With r2SCAN+rVV10, we obtain for cubic potassium sodium hexafluorosilicate (No. 216) a magnetic moment per atom of 0.00 μ_B/atom.
With r2SCAN+rVV10, we obtain for tetragonal strontium hydride bromide (No. 129) a cell volume per atom of 21.3 Å3/atom. In the lab, it shows a volume of 21.99 Å³/atom (diffraction).
With r2SCAN, we obtain for hexagonal Al1 B4 Sr1 (No. 191) a cell volume per atom of 10.7 Å3/atom.
Calculations on MgSn (P4/mmm) (wavelength: 532, thickness: 10) with PBEsol yield a CIE 1976 a,b chroma of 5, a solar absorptance αs (flat surface) of 18 %, a daylight transmittance at a film thickness of 10 nm of 18 %, a width of the hyperbolic energy window of 0.10 eV and a reflectance contrast between polarisations at 532 nm of 16 points.
Calculations on rhombohedral arsenous acid (No. 146) with the Bethe-Salpeter equation for an X-ray absorption spectrum (on r2SCAN's bands) yield a Bethe–Salpeter O 1s photoabsorption cross section at the lowest-energy peak of 2.282 Mb.
Calculations on 1T-hafnium ditelluride with r2SCAN+rVV10 yield a −Re(ε)/Im(ε) at a wavelength of 1064 nm of 0.00, a reflectance R at λ = 1064 nm of 47 %, a daylight transmittance at a film thickness of 10 nm of 48 % and a reflectance contrast between polarisations at 1064 nm of 12 points.
Calculations on NaSiC2 (P-3m1) with G0W0@r2SCAN, before the exciton yield a one-shot GW bandgap before subtracting the exciton binding energy of 2.44 eV.
Calculations on AsOBr (P21) with r2SCAN+rVV10 yield a computed smallest direct gap of 2.09 eV.
Calculations on tetragonal Ir2 Sc1 Y1 (No. 123) with r2SCAN yield a cell volume per atom of 18.2 Å3/atom.
With r2SCAN, we obtain for monoclinic Fr1 O6 Ta1 U1 (No. 13) (no spin) a modulus of rigidity of 61.6 GPa and a modulus of elasticity of 153 GPa.
With a fit to the RPA's screening (on r2SCAN's bands), we obtain for CsBaSb (Pnma) a screening parameter of 1.08 Å⁻¹.
Calculations on Na2GeSeCl2 (P21/m) with r2SCAN+rVV10 yield a formation enthalpy of -1.48 eV atom⁻¹.